Compound	Space group	Case	Method	Result	experiment
Pb2NiWO6	#225	-	HSE06 hybrid DFT	largest atomic spin magnetic moment 1.745 μB	-
AlCl3	#12	(001) biaxial strain, ε = -0.75%	HSE06 hybrid DFT	computed E_gap 6.6 eV	-
Na3Li3CdBr8	#12	(100) biaxial strain, ε = -1.5%	DFT (PBEsol)	cell volume per atom 24 A^3/atom	-
In3GaP4	#160	-	r2SCAN meta-GGA	cell volume per atom 24 A^3/atom	-
WMoS4	-	sheet, -1.5% uniaxial strain along a shortest lattice vector	DFT (PBEsol)	conduction band minimum below the vacuum level 4.0 eV	-
HgZnS2	P3m1	-	TASK	computed E_gap 1.7 eV	-
PdNi6	#71	(010) biaxial strain, ε = +0.8%	PET-OMat-S (machine-learned potential)	cell volume per atom 12 A^3/atom	-
Ba2ZrSnO6	#123	-	DFT (PBEsol)	lowest zone-center optical phonon frequency (negative if imaginary) 87.11 cm⁻¹; average high-frequency dielectric constant 4.786	-
NbW	Cmmm	+1.5% uniaxial strain along [010], other dimensions held	PET-OMat-S (machine-learned potential)	strain energy per atom 3.571 meV atom⁻¹; σ (uniaxial, tension positive) 4.415 GPa	-
Cd2Zn3S4Se	#160	(0001) biaxial strain, ε = -1.2%	DFT (PBE)	cell volume per atom 23 A^3/atom	-
MgNiO2	#166	(0001) biaxial strain, ε = -2.4%	DFT (PBEsol)	computed E_gap 1.2 eV	-
zinc-blende CdTe	-	under uniaxial strain of +1.2% in the [001] direction	B3LYP+D3(BJ)	computed lowest direct bandgap 1.859 eV	unstrained CdTe (F-43m): band gap 1.44 eV